Crystal & Space group & Case & Theory & Result & experimental value \\
\hline
MgPt15Si24 & P3m1 & - & r2SCAN meta-GGA & formation energy from the elements -0.47 eV/atom & - \\
Ba$_4$O$_3$ & R$\bar{3}$m, rhombohedral & - & optB88-vdW & sliding barrier ΔE$_{slide}$ 0.26 meV/Å²; sliding barrier ΔE$_{slide}$ (larger value if there are two inequivalent gaps) 0.26 meV/Å² & - \\
sulvanite copper tantalum sulfide & - & - & DD-r²SCANH with spin-orbit coupling & calculated E$_{gap}$ 3.30 eV & band gap = 2.75 eV (powder, optical measurement) \\
Ta2GaC MAX phase & P63/mmc & (0001) surface & r2SCAN meta-GGA & r²SCAN adsorption energy E$_{ads}$ of molecularly adsorbed NH$_3$ -1.03 eV & - \\
YMgIn & P$\bar{6}$2m, hexagonal & - & r2SCAN meta-GGA & magnetic moment 0.00 Bohr magnetons per atom & - \\
In$_{32}$C & Pm$\bar{3}$m, cubic & spin-restricted & r2SCAN meta-GGA & formation energy from the elements 0.10 eV/atom & - \\
MoPt2Si3 & Pmc21 & (120) surface & r2SCAN meta-GGA & workfunction 4.68 eV & - \\
Ti$_2$PtAl$_3$ & Cmmm, orthorhombic & - & r2SCAN meta-GGA & largest atomic magnetic moment 0.44 Bohr magnetons; magnetization 0.00 T; abs((N_↑ − N_↓)/(N_↑ + N_↓)) at E$_F$ 0.00 %; E(lowest non-FM order) − E(FM) -15 meV per magnetic atom & - \\
SrCa$_2$O$_3$ & P$\bar{3}$m1, trigonal & - & r²SCAN+U ΔSCF, scaled to measurement & estimated position of the lowest-energy 4f–5d absorption of trivalent cerium 2.42 eV & - \\
KMgBi & P4/nmm, tetragonal & - & r2SCAN meta-GGA & formation energy from the elements -0.63 eV/atom & - \\
CaGeO3 perovskite & Pnma & - & r²SCAN+U & magnetic moment 0.00 Bohr magnetons per atom & - \\
Ba$_3$CuGa$_2$(010) & C2/c, monoclinic & - & DFT (PBEsol) & specific surface energy 0.40 J/m2 & - \\
holmium tritelluride (HoTe$_3$) & Cmcm, orthorhombic & - & r²SCAN+D4 & formation energy from the elements -1.05 eV/atom & - \\
V$_3$PdCu(001) & I4mm, tetragonal & - & r2SCAN meta-GGA & r²SCAN adsorption energy E$_{ads}$ of molecularly adsorbed H$_2$O -0.47 eV & - \\
Au$_7$PS$_6$ & P2$_1$3, cubic & - & r²SCAN, without spin-orbit coupling, over all directions & m$_e$* 4.10 m_e & - \\
KTe$_2$F$_9$ & P$\bar{1}$, triclinic & - & r²SCAN+rVV10 & density ρ 4.21 g/cm³; formation energy ΔE$_{cp}$ relative to the most competing phases -7 meV/atom; E$_{coh}$ per atom 3.63 eV/atom & - \\